Calculated properties

HfGeSi2O8 (space group Pm, #6) (+3% (010) biaxial strain, out-of-plane dimension fixed) was studied in PBEsol, where its conduction-band effective mass equals 0.47 m_e.
ZnCdRh4O8 (space group F-43m, #216) was studied in MACE-MPA-0 (machine-learned potential), where its ΔHf equals -1.00 eV atom⁻¹.
Within GW (G0W0@PBE), InAlPAs (space group Pmm2, #25) (+1.5% (001) biaxial strain, out-of-plane dimension fixed) is found to have a calculated energy band gap of 1.58 eV.
Within HSE06@PBE, CsRbCl8 (space group Pc, #7) (biaxially strained by +0.75% in the (100) plane) is found to have a calculated energy band gap of 3.86 eV.
Within PBE0, RbLiSe (space group F-43m, #216) is found to have a calculated direct band gap of 3.607 eV.
CaGe2 (space group P-3m1, #164) was studied in PBE, where its average volume per atom equals 23.6 Å3/atom.
Cd4MnS5 (space group R3m, #160) (-3% (0001) biaxial strain, out-of-plane dimension fixed) was studied in LDA, where its calculated energy band gap equals 0.00 eV.
Within rev-vdW-DF2, Nb2RuCu (space group P4/mmm) is found to have a density of states N(E) averaged over approximately EF ± 0.2 eV of 0.822 states/eV per atom and a Fermi-surface average of vF of 3.191 10⁵ m/s.
Within PBE, CdHgZn2S4 (space group P3m1) (-3% biaxial strain in the (0001) plane) (remark: without LO-TO splitting) is found to have a maximum zone-center phonon frequency (no LO-TO splitting) of 333 cm-1.
Within LDA, In2Ga6Te3Se5 (space group P3m1, #156) (at p = 2 GPa) (remark: doubtful: the gap is so narrow that the bands may be inverted) is found to have a hole effective mass mh* harmonically averaged over directions of 0.087 m_e.
Within PET-OMat-S (machine-learned potential), Fe2RhCo (space group P4/mmm, #123) is found to have an average volume per atom of 12.6 Å3/atom.
Within r2SCAN, SnSiO4 (space group Ima2, #46) (remark: doubtful: it includes the strain energy of another functional's geometry) is found to have a ΔHf of -2.17 eV atom⁻¹.
BaSnHfZrO6 (space group I-4, #82) was studied in r2SCAN (remark: doubtful), where its hole effective mass mh* harmonically averaged over directions equals 1.154 m_e.
Within PBE, CoPt2Fe (space group P4/mmm, #123) is found to have a D(EF) of 0.755 states/eV per atom, a Fermi-surface average of vF of 3.698 10⁵ m/s, a DOS spin polarization near EF of -47.49 % and a largest local spin magnetic moment μ_spin of 3.095 μ_B.
Within PBE, Ag5CuSn2 (space group Pmm2, #25) (+1.5% axial strain in the [100] direction) is found to have an average volume per atom of 18.9 Å3/atom.
Within PET-OMAD-S (machine-learned potential), AlGaSb2 (space group P-4m2) (remark: without LO-TO splitting) is found to have a maximum zone-center phonon frequency (no LO-TO splitting) of 322 cm-1.
AlB5N5P (space group P3m1, #156) was studied in GFN1-xTB (tight binding), where its average volume per atom equals 9.8 Å3/atom.
Fe2CoNiB2 (space group Pma2, #28) (+1.5% (001) biaxial strain, out-of-plane dimension fixed) was studied in PBEsol, where its avg. NN distance rNN equals 2.126 Å, its min. Ni–1NN distance equals 2.142 Å and its longest Ni–neighbour distance in the first coordination sphere equals 2.702 Å.
Within PBEsol, Pb4STe3 (space group Pm) is found to have a calculated density of 8.171 g/cm³, an avg. NN distance rNN of 3.050 Å, a lattice parameter a of 7.746 Å, a lattice constant b of 4.461 Å, a cell length c of 7.759 Å and an angle between the a and c axes of the conventional cell of 109.5 degrees.
AgCu2Sn (space group Pmm2, #25) (-2.25% axial strain in the [001] direction) was studied in PET-OMat-S (machine-learned potential), where its average volume per atom equals 16.2 Å3/atom.
HfZr2S5Se (space group P3m1, #156) was studied in PBE+D3(BJ), where its bulk modulus equals 39 GPa.
Within MACE-MPA-0 (machine-learned potential), Ta3CS2 (space group Amm2, #38) (remark: doubtful: it relaxed to a cell whose proportions differ from the given one's by over 8%) is found to have a frequency of the lowest Γ-point optical mode (negative values denote imaginary frequencies) of -70.93 cm-1.
Mg2TlCd (space group F-43m, #216) was studied in PET-MAD-S 1.6 (machine-learned potential), where its ΔHf equals 0.06 eV atom⁻¹.
SnSi2O6 (space group C222, #21) (lattice parameters set to GeSi2O6 values) was studied in rSCAN (remark: doubtful), where its hole effective mass mh* harmonically averaged over directions equals 2.095 m_e.
Ag4CuNiSn2 (space group Pm, #6) (biaxially strained by -1.2% in the (001) plane) was studied in PBEsol, where its density of states N(E) averaged over approximately EF ± 0.2 eV equals 0.397 states/eV per atom.
Within PET-OMat-S (machine-learned potential), SrVAs2 (space group I4/mmm) is found to have a C44 of 37.97 GPa.
La2FeAlO6 (space group R-3) was studied in PET-OMat-S (machine-learned potential), where its Voigt–Reuss–Hill shear modulus equals 89.42 GPa, its modulus of elasticity (Hill average) equals 181.8 GPa, its C11 equals 178.9 GPa, its C12 equals 4.43 GPa, its C13 equals -4.20 GPa and its C33 equals 215.4 GPa.
Pb2ZrSnO6 (space group Amm2, #38) was studied in PBEsol, where its average volume per atom equals 14.1 Å3/atom.
Within LDA, bcc Fe is found to have a ΘD (elastic) of 555.6 K. Experiment gives Fe (Im-3m) a Debye temperature of 477 K (compiled low-temperature limit).
WN (space group P-6m2, #187) (lattice parameters set to WC values) was studied in PBE, where its density of states N(E) averaged over approximately EF ± 0.2 eV equals 0.519 states/eV per atom and its Fermi-surface average of vF equals 6.830 10⁵ m/s.
tetragonal ZrO2 (biaxially strained by +2.4% in the (001) plane) was studied in rigid-ion Morse (force field) (remark: doubtful), where its frequency of the lowest Γ-point optical mode (negative values denote imaginary frequencies) equals 378.5 cm-1.
Within SevenNet-l3i5+D3(BJ) (machine-learned potential), NaLiTaNbO6 (space group R3, #146) (remark: without LO-TO splitting) is found to have a maximum zone-center phonon frequency (no LO-TO splitting) of 897 cm-1.